WRuCo<sub>2</sub> (space group P4/mmm), neutral point defect B<sub>i</sub>, 32 atoms per supercell, pure elements as reference; PBEsol; formation enthalpy: -0.28 eV
Bi<sub>2</sub>Te<sub>2</sub>Se (space group P2<sub>1</sub>/m), (010)-oriented surface, 10.8 Å thick layer; BLYP (remark: doubtful: the cell's symmetry or starting geometry may have kept it from a lower structure); E<sub>vac</sub> − E<sub>VBM</sub>: 4.86 eV
chalcopyrite MgSiP<sub>2</sub> (space group I-42d), point defect Hf<sub>Mg</sub>, 1/10 substitution; r²SCAN; calculated largest energy gap near the Fermi level: 1.299 eV; calculated highest occupied to lowest unoccupied eigenvalue gap: 0.000 eV; vs measured: undoped MgSiP2 (chalcopyrite, I-42d): band gap 2.34 eV (UV-vis-NIR transmittance)
Ni<sub>2</sub>ZnAl<sub>2</sub> (space group P4/mbm); PET-OMat-S (machine-learned potential); G<sub>H</sub>: 60.86 GPa; VRH Young's modulus: 157.5 GPa; elastic stiffness coefficient c<sub>11</sub>: 204.8 GPa; elastic stiffness coefficient c<sub>12</sub>: 83.78 GPa; elastic stiffness coefficient c<sub>13</sub>: 104.3 GPa; elastic stiffness coefficient c<sub>33</sub>: 157.8 GPa
hP12-WB<sub>2</sub>, point defect Ni<sub>W</sub>, 1/16 substitution; PBEsol; DOS within ~0.4 eV of E<sub>F</sub>: 0.272 states/eV per atom
L12 TiPt<sub>3</sub> (space group Pm-3m); r²SCAN+SOC; DOS within ~0.4 eV of E<sub>F</sub>: 0.647 states/eV per atom
C14 Laves phase ScTc2 (space group P63/mmc), Mg substituting for Sc, 1 in 12; r²SCAN+SOC; DOS within ~0.4 eV of E<sub>F</sub>: 0.811 states/eV per atom
Hf<sub>2</sub>IrRhAs<sub>2</sub> (space group P-4m2); PBEsol; Debye characteristic temperature from elastic data: 286.2 K
HfTiZnN (space group Cmcm); r²SCAN; DOS within ~0.4 eV of E<sub>F</sub>: 0.406 states/eV per atom; G<sub>H</sub>: 115.4 GPa; VRH Young's modulus: 282.0 GPa; Poisson's ratio ν<sub>H</sub> in the Hill approximation: 0.222; longitudinal acoustic velocity (polycrystalline average): 5.893 km s⁻¹; S-wave velocity of the polycrystalline material: 3.522 km s⁻¹
GaAlAsSb (space group R3m), (11-20)-oriented surface, 10.4 Å thick layer; r²SCAN+D4; electron affinity: 4.19 eV
ZnInGa, (001) slab, approximately 12 Å thick, indexed in the ordered unit cell, with Al on the outermost Ga sites; HSE06; calculated bandgap: 0.00 eV
TiAl<sub>2</sub> (space group Cmmm); HSE12s; DOS within ~0.4 eV of E<sub>F</sub>: 0.335 states/eV per atom
Ca<sub>5</sub>Sn<sub>2</sub>Sb (space group Fmmm), point defect Zn<sub>Sn</sub>, 1/8 substitution; r²SCAN; DOS within ~0.4 eV of E<sub>F</sub>: 0.391 states/eV per atom
CoPdAu<sub>2</sub>In (space group P3m1), neutral point defect Co<sub>Au</sub> (8-fold site), 30-atom supercell; HSE06; DOS within ~0.4 eV of E<sub>F</sub>: 0.371 states/eV per atom; spin polarization around the Fermi energy: -0.64 %; total spin moment per cell: 2.194 Bohr magnetons; maximum atom-resolved spin moment: 2.172 Bohr magnetons
Sr2ZnNAs (space group P21/m); PBEsol; Debye characteristic temperature from elastic data: 310.5 K
ZnGaNO (space group Pca2<sub>1</sub>), point defect As<sub>N</sub>, 1/8 substitution; r²SCAN; lattice parameter a: 5.643 angstrom; unit-cell parameter b: 6.479 angstrom; c lattice constant: 5.311 angstrom; average distance from the impurity site to the 4 nearest atoms: 2.295 angstrom; atomic volume change ΔΩ/Ω<sub>0</sub>: 4.652 %
Cd<sub>2</sub>HgTe<sub>3</sub> (space group Cmc2<sub>1</sub>); revTPSS (remark: doubtful: it includes the strain energy of another functional's geometry); HgTe–CdTe mixing energy (P63mc endmembers as reference): 3.613 meV/atom
Hf<sub>4</sub>AlP (space group P4/mcc), (101)-oriented surface, 8.2 Å thick layer; MVS; WF: 3.52 eV
Hf<sub>2</sub>InB<sub>2</sub> (space group Cmmm), (110)-oriented surface, 6.1 Å thick layer; r²SCAN+SOC; calculated bandgap: 0.00 eV
Y<sub>4</sub>Ge<sub>2</sub>N (space group I4/mmm); PBEsol; B<sub>0</sub>: 89 GPa
LiFeSn<sub>2</sub>O<sub>6</sub> (space group R3); PBEsol+DMFT; largest lasting magnetic moment of any d shell in the paramagnetic regime: 4.721 Bohr magnetons; max. d-shell μ<sub>inst</sub>: 4.747 Bohr magnetons
ZrGa2 (space group Cmmm), Hf substituting for Zr, 8.33% Hf; PBEsol (remark: doubtful: the k-mesh, or the interpolation on it, may be too coarse); DOS within ~0.4 eV of E<sub>F</sub>: 0.358 states/eV per atom
TaN (space group P6<sub>3</sub>/mmc); PET-OMat-S (machine-learned potential); average volume per atom: 10.7 Å³/atom; vs measured: volume 9.89 Å³/atom (diffraction)
MoPt<sub>12</sub>In<sub>3</sub> (space group P4/mmm); r²SCAN+SOC; DOS within ~0.4 eV of E<sub>F</sub>: 0.580 states/eV per atom
Fe<sub>3</sub>Pt<sub>5</sub>Co<sub>2</sub> (space group P2/m); PBEsol; total magnetic moment per atom: 1.43 μB/atom
ZrWMo<sub>2</sub>S<sub>8</sub> (space group P-6m2); LDA (VWN) (remark: doubtful: the cell's symmetry or starting geometry may have kept it from a lower structure); DOS within ~0.4 eV of E<sub>F</sub>: 0.137 states/eV per atom
TiTaPtAl<sub>3</sub> (space group Amm2), point defect Ir<sub>Pt</sub>, 1/6 substitution; r²SCAN; DOS within ~0.4 eV of E<sub>F</sub>: 0.476 states/eV per atom
Sc<sub>5</sub>SbSe<sub>5</sub>, (100) slab, approximately 12 Å thick, indexed in the ordered unit cell, with Bi on the outermost Sc sites; r²SCAN; electron affinity: 3.79 eV
Al<sub>4</sub>NPAs<sub>2</sub> (space group I-42m); PBEsol; ΔE<sub>f</sub>: -0.59 eV atom⁻¹
Bi<sub>2</sub>Ge<sub>2</sub>O<sub>7</sub> (space group C2/m), (110)-oriented surface, 5.7 Å thick layer; HSE12; electron affinity: 3.24 eV
SrIr<sub>2</sub>As<sub>2</sub> (space group I4/mmm), (100)-oriented surface, 6.1 Å thick layer; HSE06; calculated bandgap: 0.00 eV
Cs2AsTe3 (space group P21/c), neutral As vacancy, 24-atom cell, from the pure elements; r²SCAN+D3(BJ); formation enthalpy: 0.70 eV